* perovskite-type rubidium niobate [#38]: DFT-r2SCAN volume per atom 13.8 Å^3/atom [experiment: volume 13.63 Å³/atom (300 K, diffraction)]
* tetragonal CoPtSn$_{4}$ intermetallic [#123]: DFT-r2SCAN volume per atom 21.0 Å^3/atom
* orthorhombic cesium tin phosphide Cs$_{2}$SnP$_{2}$ [#72]: DFT-r2SCAN volume per atom 37.8 Å^3/atom
* tetragonal tin germanide Sn$_{4}$Ge$_{25}$ [#82]: DFT-r2SCAN volume per atom 24.2 Å^3/atom
* CoNi2Si6 [C2/c]: DFT-PBEsol volume per atom 12.7 Å^3/atom
* monoclinic As$_{2}$Te$_{2}$Se [#12]: r2SCAN+D4 volume per atom 28.1 Å^3/atom
* In2SiSe [I-42d]: DFT-HSE06 volume per atom 28.9 Å^3/atom
* tetragonal lithium beryllium oxide Li$_{6}$BeO$_{4}$ [#137]: DFT-r2SCAN volume per atom 7.8 Å^3/atom
* trigonal Mg$_{15}$Ti$_{2}$O$_{14}$NF$_{4}$ [#164]: DFT-r2SCAN volume per atom 9.8 Å^3/atom
* monoclinic HgAuGaTe$_{2}$I$_{2}$ [#4]: r2SCAN+rVV10 volume per atom 35.1 Å^3/atom
* hexagonal PaOs$_{2}$ intermetallic [#194]: DFT-r2SCAN volume per atom 17.9 Å^3/atom
* tetragonal Tl$_{2}$AgBrCl$_{2}$ [#139]: DFT-r2SCAN volume per atom 30.1 Å^3/atom
* LaV2B6 [Immm]: DFT-r2SCAN volume per atom 10.0 Å^3/atom
* tetragonal HgGa$_{2}$GeAs$_{4}$ [#121]: DFT-HSE06 volume per atom 24.1 Å^3/atom
* tetragonal lithium palladium hydride LiPdH$_{2}$ [#123], non-spin-polarized: DFT-r2SCAN volume per atom 8.9 Å^3/atom
* LaCuO2 [Pa-3]: r2SCAN+U volume per atom 14.8 Å^3/atom [experiment: LaCuO2 (R-3m): volume 18.10 Å³/atom (diffraction)]